Ba2NbO4 [I4/mmm, #139] was studied in WC (remark: doubtful: it includes the strain energy of another functional's geometry), where its formation energy equals -2.85 eV atom⁻¹. LiNbO3-type lithium tantalate (uniaxial strain ε = +2% along [1-100]) was studied in DFT (PBEsol), where its volume equals 10.7 A^3/atom. In experiments on unstrained LiTaO3 (R3c), the volume is 10.56 Å³/atom (diffraction).